Simulation summary

DFT (r2SCAN) predicts that lead metatantalate (PbTa2O6) [P4/mmm, no. 123] (remark: doubtful) has a directional harmonic mean hole mass ⟨1/m_h*⟩⁻¹ of 1.017 m_0.
hybrid DFT (HSE06) predicts that WRu2In [P4/mmm, no. 123] has an elastic-constant Debye temperature T_D of 328.1 K.
hybrid DFT (HSE06) gives YCoAl2 [Cmcm, no. 63] (+1% uniaxial strain along [100]) a computed bandgap of 0.0 eV.
SevenNet-0 (machine-learned potential) predicts that Zr4Ti2O3 [C2/m, no. 12] has a Hill-averaged shear modulus G_H of 53.75 GPa, a polycrystalline Young's modulus (Hill) of 148.8 GPa, a highest Γ-point phonon frequency of the simulation cell of 431.3 cm⁻¹, an energy of mixing ΔE_mix (reference states: Ti2O and Zr2O, both in space group P-3m1) of -49.77 meV/atom, a polycrystalline Poisson's ratio ν (Hill average) of 0.384 and a longitudinal wave velocity of the polycrystalline aggregate of 6.588 km/s.
hybrid DFT (HSE06) predicts that rhombohedral lanthanum gallate [R-3c, no. 167] (+3.6% uniaxial strain along [1-100], other dimensions held) has a computed bandgap of 5.0 eV. When unstrained LaGaO3 (Pnma) is measured, the band gap is 4.4 eV.
DFT (PBEsol) predicts that EuFeCoP2 [I-4m2, no. 119] has a ΔE_f of -1.0 eV/atom.
DFT (r2SCAN) gives Sc6AlGaSi4 [C2/m] an average nearest-neighbor distance around Al (CN = 8) of 2.747 angstrom and an average nearest-neighbor distance around Ga (CN = 8) of 2.776 angstrom.
DFT (PBEsol) gives CdHgSTe [Pmm2] a minimum optical phonon frequency ω_min at the Γ point (imaginary modes negative) of 24.30 cm⁻¹.
DFT (r2SCAN) gives perovskite potassium magnesium fluoride an average volume per atom of 13 Å^3/atom. Experimentally, it has a volume of 12.70 Å³/atom (diffraction).
PET-OMat-S (machine-learned potential) gives MgCdSnS3 [P3m1, no. 156] a Hill-averaged shear modulus G_H of 29.37 GPa, a polycrystalline Young's modulus (Hill) of 76.42 GPa, a C11 of 100.9 GPa, a C12 of 42.67 GPa, a C13 of 45.40 GPa and a C33 of 107.2 GPa.
optPBE-vdW predicts that rocksalt gallium telluride [Fm-3m, no. 225] (+1.5% biaxial strain in the (001) plane) has a computed bandgap of 0.0 eV. When unstrained GaTe (C2/m) is measured, the band gap is 1.65 eV (room-temperature photoluminescence peak).
HSE12s predicts that ScY2AlO6 [C2/m, no. 12] has a computed bandgap of 6.2 eV.
DFT (PBEsol) predicts that Zn3SiGe2P6 [C2, no. 5] has a ΔE_f of -0.2 eV/atom.
PET-OMAD-S (machine-learned potential) predicts that SrCd2Al3 [P6/mmm, no. 191] has an average volume per atom of 22 Å^3/atom.
hybrid DFT (HSE06) predicts that ordered Si2.25Ge0.75N4 [P1, no. 1] has a computed bandgap of 5.6 eV.
DFT (r2SCAN) predicts that Mo2WRu3Ni6 [C2/m, no. 12] (-3.6% biaxial strain in the (001) plane) has a density of electronic states g(E) within roughly 0.4 eV on either side of the Fermi level of 0.804 states/eV per atom, an E(ε) − E(0) of 63.09 meV/atom and a mean in-plane normal stress in the tension-positive convention of -24.15 GPa.
AM05 predicts that molybdenum monoarsenide (MoAs) [P-6m2, no. 187] has a density of electronic states g(E) within roughly 0.4 eV on either side of the Fermi level of 0.496 states/eV per atom.
hybrid DFT (HSE06) gives Mn2Fe3 [Fmmm, no. 69] (at 12 GPa) (remark: doubtful: the cell isn't fully relaxed) an average volume per atom of 11 Å^3/atom.
DFT (PBEsol) gives AcScTeO6 [P312] (+2% uniaxial strain along [0001], other dimensions held) (remark: without LO-TO splitting) an ω_max(Γ) of 666 cm⁻¹.
hybrid DFT (HSE06) gives PdPtAgGa [I4/mmm, no. 139] (+2% biaxial strain in the (001) plane, other dimensions held) a density of electronic states g(E) within roughly 0.2 eV on either side of the Fermi level of 0.228 states/eV per atom, an E(ε) − E(0) of 11.46 meV/atom and a mean in-plane normal stress in the tension-positive convention of 5.689 GPa.
DFT (PBEsol) gives tetragonal silicon disulfide [I-42d, no. 122] (+3.38% shear strain between [110] and [001]) a static dielectric constant ε_0 of 8.
PET-MAD-S 1.6+D3(BJ) (machine-learned potential) gives CsRb2MgBr5 [Immm, no. 71] a minimum optical phonon frequency ω_min at the Γ point (imaginary modes negative) of 35.96 cm⁻¹.
MACE-MPA-0 (machine-learned potential) gives VNi5 [P-62m, no. 189] a C44 of 65.45 GPa, a polycrystalline Poisson's ratio ν (Hill average) of 0.327, a longitudinal wave velocity of the polycrystalline aggregate of 6.205 km/s, a transverse elastic wave velocity in the polycrystal of 3.143 km/s and an elastic-constant Debye temperature T_D of 470.3 K.
HSE12s gives LaCuZn2Al [Imm2, no. 44] a computed bandgap of 0.0 eV.
DFT-LDA predicts that calcium peroxide (CaO2) [Pa-3, no. 205] has a ΔE_f of -2.3 eV/atom. In experiments on CaO2 (CaC2 type, I4/mmm), the formation enthalpy is -157.5 kcal/mol (298 K).
hybrid DFT (HSE06) predicts that TaWPd6 [Cmmm, no. 65] has a B_0 of 244 GPa.
MN15-L gives SrNbOsGa [F-43m, no. 216] an electron effective mass of 0.14 m_0.
PET-OMat-S (machine-learned potential) gives BaCaBeSb2 [Cmc21, no. 36] (+1.6% biaxial strain in the (100) plane, other dimensions held) a minimum optical phonon frequency ω_min at the Γ point (imaginary modes negative) of 50.87 cm⁻¹.
DFT (PBEsol) gives Fr6H2BrCl3 [Cm, no. 8] an average volume per atom of 41 Å^3/atom.
DFT-LDA gives CaMgZnAl [F-43m, no. 216] (at 1.5 GPa) an average volume per atom of 19 Å^3/atom.
DD-PBE0+SOC gives HSbS2 [C2/m, no. 12] (+2.4% biaxial strain in the (010) plane, other dimensions held) a computed smallest direct gap of 2.281 eV.
DFT (PBEsol) predicts that SnB2TiS6 [R-3, no. 148] (+1% biaxial strain in the (0001) plane) (remark: without LO-TO splitting) has an ω_max(Γ) of 805 cm⁻¹.